Calculated properties

[SevenNet-l3i5 (machine-learned potential)] NbV2W3 (Cmmm) (remark: without LO-TO splitting): highest-frequency Γ mode without LO–TO splitting = 289 cm-1
[PBEsol+D3] 3C-gallium phosphide (remark: without LO-TO splitting): highest-frequency Γ mode without LO–TO splitting = 368 cm-1; vs observed: highest zone-centre phonon 367 cm⁻¹ (zinc blende, Raman spectroscopy)
[PET-MAD-S 1.6 (machine-learned potential)] Sc3GaN4 (P4/mmm) (remark: without LO-TO splitting): highest-frequency Γ mode without LO–TO splitting = 685 cm-1
[DFT (PBEsol)] wurtzite BeSe (P63mc) (remark: without LO-TO splitting): highest-frequency Γ mode without LO–TO splitting = 563 cm-1; vs observed: BeSe (F-43m): highest zone-centre phonon 501 cm⁻¹ (film, Raman scattering)
[PET-OMAD-S (machine-learned potential)] GaVC2 (P63mc) (remark: without LO-TO splitting): highest-frequency Γ mode without LO–TO splitting = 862 cm-1
[PET-OMAD-S (machine-learned potential)] Hf2SiN4 (Pm) (remark: without LO-TO splitting): highest-frequency Γ mode without LO–TO splitting = 941 cm-1
[SevenNet-l3i5 (machine-learned potential)] CuBiO2 (R-3m) (remark: without LO-TO splitting): highest-frequency Γ mode without LO–TO splitting = 372 cm-1
[SevenNet-l3i5 (machine-learned potential)] AuBiF4 (Cmmm) (remark: doubtful: it relaxed to a cell whose proportions differ from the given one's by over 8%; without LO-TO splitting): highest-frequency Γ mode without LO–TO splitting = 465 cm-1
[Stillinger-Weber (force field)] W2TeSe3, sheet (remark: without LO-TO splitting): highest-frequency Γ mode without LO–TO splitting = 353 cm-1
[MACE-MPA-0 (machine-learned potential)] RuCo2Pt3Ni2 (P4mm) (remark: without LO-TO splitting): highest-frequency Γ mode without LO–TO splitting = 224 cm-1
[MACE-MPA-0 (machine-learned potential)] HfTaWC (P-6m2) (remark: without LO-TO splitting): highest-frequency Γ mode without LO–TO splitting = 474 cm-1
[PET-OMAD-S (machine-learned potential)] IrRh (P4/mmm), -2.25% isotropic strain within the (001) plane (remark: without LO-TO splitting): highest-frequency Γ mode without LO–TO splitting = 212 cm-1
[MACE-MPA-0 (machine-learned potential)] CdZnAl4O8 (F-43m) (remark: without LO-TO splitting): highest-frequency Γ mode without LO–TO splitting = 787 cm-1
[DFT (PBE)] MoPb2 (I4/mmm) (remark: without LO-TO splitting): highest-frequency Γ mode without LO–TO splitting = 140 cm-1
[MACE-MPA-0 (machine-learned potential)] full-Heusler Co2MnSi (remark: without LO-TO splitting): highest-frequency Γ mode without LO–TO splitting = 315 cm-1
[DFT (PBE)] wurtzite InSb (P63mc), +1% biaxial strain in the (11-20) plane (remark: without LO-TO splitting): highest-frequency Γ mode without LO–TO splitting = 164 cm-1; vs observed: unstrained InSb (zinc blende, F-43m): highest zone-centre phonon 180 cm⁻¹ (Raman spectroscopy)
[rev-vdW-DF2] InGaAsSb (Pmm2), using the InGaPSb cell parameters (remark: without LO-TO splitting): highest-frequency Γ mode without LO–TO splitting = 251 cm-1
[DFT (PBE)] WMoN2 (Pmm2) (remark: without LO-TO splitting): highest-frequency Γ mode without LO–TO splitting = 569 cm-1
[PET-OMat-S (machine-learned potential)] ZrHfH2 (Pmm2) (remark: without LO-TO splitting): highest-frequency Γ mode without LO–TO splitting = 1329 cm-1
[DFT (PBE)] InB2AlN4 (P3m1) (remark: without LO-TO splitting): highest-frequency Γ mode without LO–TO splitting = 1126 cm-1
[DFT (PBEsol)] wurtzite AlAs (P63mc) (remark: without LO-TO splitting): highest-frequency Γ mode without LO–TO splitting = 357 cm-1; vs observed: AlAs (zinc blende, F-43m): highest zone-centre phonon 363 cm⁻¹ (Raman)
[GFN1-xTB (tight binding)] SnGe3 (P-4m2) (remark: without LO-TO splitting): highest-frequency Γ mode without LO–TO splitting = 230 cm-1
[DFT (PBEsol)] NiSb2 (Pnnm) (remark: without LO-TO splitting): highest-frequency Γ mode without LO–TO splitting = 245 cm-1
[DFT (LDA)] rock-salt PbSe (Fm-3m) (remark: without LO-TO splitting): highest-frequency Γ mode without LO–TO splitting = 54 cm-1; vs observed: zone-centre TO phonon 44 cm⁻¹ (NaCl type, 77 K)